Computed values

Compound & Space group & System & expt. & Functional & Remark & Result \\
\hline
ordered Cd₀.₆Zn₀.₂Hg₀.₂Se₀.₂Te₀.₈ & C222 & - & - & r²SCAN & - & hole mass (harmonic mean over directions) 0.166 m_e; energy of mixing from Cd3Hg2SeTe4 and Cd3Zn2SeTe4 in the I-4m2 structure -0.352 meV/atom \\
massicot (OPb) & - & ultrathin sheet, 2-layer stack & - & r²SCAN & - & hole mass (harmonic mean over directions) 2.007 m_e \\
ordered Sn₀.₁₂₅Ge₀.₁₂₅Si₀.₇₅O₂ & C2 & - & - & r²SCAN & doubtful & hole mass (harmonic mean over directions) 3.377 m_e \\
BrPW & R3m & ultrathin sheet, thickness 1 layer & - & PBE+D3(BJ) & - & hole mass (harmonic mean over directions) 0.643 m_e \\
Al₃AsO₁₂P₂ & C2 & - & - & revPBE+D3(BJ) & doubtful & hole mass (harmonic mean over directions) 7.644 m_e \\
CdCl₂ & P4̄m2 & ultrathin sheet, thickness 1 layer & - & r²SCAN+rVV10 & doubtful & hole mass (harmonic mean over directions) 1.618 m_e \\
Sr2CaMgF8 & I4/mmm & - & - & GGA-PBE & - & hole mass (harmonic mean over directions) 2.321 m_e; highest zone-centre vibration of the computed cell 382.4 cm⁻¹ \\
W2SSe3 & Pmc21 & - & - & r²SCAN+D3(BJ) & - & hole mass (harmonic mean over directions) 0.778 m_e \\
S₅TeW₃ & Cm & ultrathin sheet, thickness 1 layer & - & revPBE & doubtful & hole mass (harmonic mean over directions) 0.503 m_e \\
ordered In₀.₂₅Ga₀.₂₅Al₀.₅As₀.₅Sb₀.₅ & Fmm2 & - & - & PBE+D3(BJ) & doubtful: the gap is so narrow that the bands may be inverted & hole mass (harmonic mean over directions) 0.084 m_e \\
ordered AlP₀.₂As₀.₈ & Cm & - & - & GGA-PBEsol & - & hole mass (harmonic mean over directions) 0.257 m_e \\
ordered In₀.₂₅Al₀.₇₅P & Cm & - & - & GLLB-SC & - & hole mass (harmonic mean over directions) 0.461 m_e \\
Al₂Ga₃InN₆ & P31m & - & - & GGA-PBEsol & - & hole mass (harmonic mean over directions) 0.497 m_e; shear modulus (Hill average) 99.73 GPa; Young's modulus (Hill average) 253.2 GPa; elastic constant C11 328.6 GPa; elastic constant C12 125.5 GPa; elastic constant C13 97.36 GPa \\
GeN₄O₂Si₂Ti & P1 & - & - & GGA-PBE & doubtful & hole mass (harmonic mean over directions) 1.831 m_e \\
brucite-type CdH₂O₂ & - & ultrathin sheet, 2-layer stack & - & PBE+D3(BJ) & doubtful & hole mass (harmonic mean over directions) 1.158 m_e \\
ordered MgSi₀.₅Ge₀.₅As₂ & I4̄ & - & - & GGA-PBEsol & - & hole mass (harmonic mean over directions) 0.197 m_e; shear modulus (Hill average) 25.94 GPa; Young's modulus (Hill average) 67.97 GPa; highest zone-centre vibration of the computed cell 381.4 cm⁻¹; energy of mixing from MgGeAs2 and MgSiAs2 in the I-42d structure -0.442 meV/atom; Poisson's ratio (Hill average) 0.310 \\
Br₈CdLi₆ & Fm3̄m & - & - & GGA-PBEsol & doubtful & hole mass (harmonic mean over directions) 1.151 m_e \\
SSeW & R3m & ultrathin sheet, thickness 1 layer & - & PBE+D3(BJ) & - & hole mass (harmonic mean over directions) 0.472 m_e \\
HfLaNaO₆Sn & I4̄ & - & - & GGA-PBEsol & doubtful & hole mass (harmonic mean over directions) 1.661 m_e \\
ZrTi3Pd4Sn4 & P-43m & - & - & r²SCAN & - & hole mass (harmonic mean over directions) 0.780 m_e; energy of mixing from TiPdSn and ZrPdSn in the F-43m structure 10.39 meV/atom \\
rhombohedral MoS₂ & - & - & MoS2 (2H, P63/mmc): hole mass = 0.8 m_e (in the basal plane, 20 K, ARPES) & GGA-PBEsol & - & hole mass (harmonic mean over directions) 0.740 m_e \\
MgO₆SnZn₄ & Cm & - & - & GGA-PBE & - & hole mass (harmonic mean over directions) 2.361 m_e \\
S₁₆Si₄Sn₃Ti & I4̄m2 & - & - & LDA & - & hole mass (harmonic mean over directions) 1.052 m_e \\
Al₃As₅GaIn₂Sb & Cm & - & - & r²SCAN & - & hole mass (harmonic mean over directions) 0.164 m_e; energy of mixing from In2GaAl3Sb6 and In2GaAl3As6 in the Cm structure 13.72 meV/atom \\